Computed values

Te6 Tl2 Zr3 (C2/m, No. 12) / r2SCAN+rVV10 / atomic volume 32.2 A^3/atom
hexagonal C40 TiSi2, non-spin-polarized / r2SCAN meta-GGA / atomic volume 14.0 A^3/atom [observed: TiSi2 (Fddd): volume 14.14 Å³/atom (diffraction)]
Cu12 Nb3 Ta1 Te16 (I-43m, No. 217) / HSEsol / atomic volume 25.8 A^3/atom
Cu2 Hf2 In1 (P42/mnm, No. 136) / r2SCAN meta-GGA / atomic volume 17.3 A^3/atom
Ni2 O9 V4 (Cc, No. 9) / HSE06 hybrid DFT / atomic volume 9.8 A^3/atom
Ba1 O2 Sn1 (P21/c, No. 14) / r2SCANh / atomic volume 19.7 A^3/atom
sodalite-type Ca4Al6O13 / r2SCAN meta-GGA / atomic volume 14.8 A^3/atom [observed: volume 15.12 Å³/atom (diffraction)]
SrTiTeO6 (P-31c) / r2SCAN meta-GGA / atomic volume 13.9 A^3/atom
1:2 ordered perovskite Ba3MgTa2O9 / r2SCAN meta-GGA / atomic volume 13.7 A^3/atom [observed: volume 13.65 Å³/atom (diffraction)]
Li24 Nb7 O32 Sb1 (R3m, No. 160) / HSE06 hybrid DFT / atomic volume 9.3 A^3/atom
Pb7In16SnO40 (Fmm2) / r2SCAN meta-GGA / atomic volume 14.9 A^3/atom
α-SrTa2O6 / HSE06 hybrid DFT / atomic volume 13.2 A^3/atom [observed: volume 13.12 Å³/atom (diffraction)]
Rb7KNa4Ce4F24 (P1) / r2SCAN+U / atomic volume 18.3 A^3/atom
Dy4Ni3Ir (Pmm2) / r2SCAN meta-GGA / atomic volume 20.1 A^3/atom
Hf1 N1 Zr2 (P63/mmc, No. 194) / r2SCAN+rVV10 / atomic volume 17.7 A^3/atom
Au4 Sc1 (P21/m, No. 11), non-spin-polarized / r2SCAN meta-GGA / atomic volume 17.8 A^3/atom